According to PBEsol, Ba2CaReS6 (space group #87) has a length of lattice vector a of 6.853 angstrom, a c lattice constant of 10.18 angstrom, a ρ of 4.817 g/cm3, a ⟨d_NN⟩ of 2.536 angstrom, a shortest S–neighbor distance in the first coordination shell of 2.337 angstrom and a largest S–ligand distance in the first coordination shell of 2.372 angstrom.
At the PBE level, FeNi4 (space group #12) shows a length of lattice vector a of 8.297 angstrom, a b lattice parameter of 2.491 angstrom, a c lattice constant of 6.134 angstrom, a ρ of 8.737 g/cm3, a ⟨d_NN⟩ of 2.490 angstrom and an interaxial angle β in the conventional cell of 119.3 deg. When Fe0.2Ni0.8 (alloy, fcc, Fm-3m) is measured, the density is 8.65 g/cm³ (298 K).
At the r2SCAN level, hexagonal GaN shows an average volume per atom of 11.7 Å3/atom. Experimentally, GaN (P63mc) has a volume of 11.52 Å³/atom (diffraction).
According to GFN1-xTB (tight binding), ZrTi3V2N6 (space group Pmm2) (remark: without LO-TO splitting) has a highest Γ-point phonon frequency of 636 1/cm.
At the rVV10 level, SnPt2ReS8 (space group Cm) shows a DOS near E_F (about ±0.4 eV) of 0.336 states/eV per atom, a spin polarization P close to the Fermi level of 11.34 % and a max. atomic spin moment m_s of 0.400 μ_B.
At the LDA level, GaAlBAs3 (space group #186) shows a calculated electronic band gap of 0.00 eV.
At the PBEsol+D3(BJ) level, ordered Mg0.5Zn0.5O (space group #160) ((0001) plane strained biaxially by +2.4%, remaining dimensions unchanged) (remark: doubtful) shows an orientationally averaged effective hole mass (harmonic average) of 0.671 m_0.
According to PET-OMat-S (machine-learned potential), Tl5Te3 (space group #140) ((100) plane strained biaxially by +2%, remaining dimensions unchanged) has an E(ε) − E(0) of 4.359 meV/atom and a half-trace of the in-plane stress tensor (compression negative) of 0.971 GPa.
At the r2SCAN level, Ba3Ti2SnO9 (space group #65) (remark: doubtful: it includes the strain energy of another functional's geometry) shows a heat of formation of -3.09 eV/atom.
According to r2SCAN, alpha-B (space group R-3m) (-0.75% uniaxial strain along [1-100]) has an average volume per atom of 7.2 Å3/atom. In experiments on unstrained B (R-3m), the volume is 7.32 Å³/atom (diffraction).
According to PBE, orthorhombic NiGe ((001) plane strained biaxially by -1.2%) has a calculated electronic band gap of 0.00 eV.
According to rev-vdW-DF2, ordered Sn0.25Ge0.75S0.5Se0.5 (space group #6) ((001) plane strained biaxially by +1.6%) has a length of lattice vector a of 4.520 angstrom, a b lattice parameter of 3.910 angstrom, a c lattice constant of 10.82 angstrom, a ρ of 4.852 g/cm3, a ⟨d_NN⟩ of 2.535 angstrom and a shortest Sn–neighbor distance in the first coordination shell of 2.651 angstrom.
At the LAK level, NaNbO3 (space group Pm-3m) (remark: doubtful: it includes the strain energy of another functional's geometry) shows a heat of formation of -2.66 eV/atom. Experimentally, NaNbO3 (orthorhombic perovskite, Pbcm) has a formation enthalpy of -1299 kJ/mol (powder, 298 K, oxide melt solution calorimetry with thermochemical cycle).
According to PBEsol, ordered Mg0.625Cd0.375Se (space group #16) has an electron effective mass m* of 0.15 m_0.
At the rev-vdW-DF2 level, Nb5Pt3Si8 (space group Pm) shows an average volume per atom of 15.4 Å3/atom.
At the PET-OMat-S (machine-learned potential) level, Hf4CP4 (space group I4/mmm) (-2.4% biaxial strain in the (001) plane) shows an average volume per atom of 23.2 Å3/atom.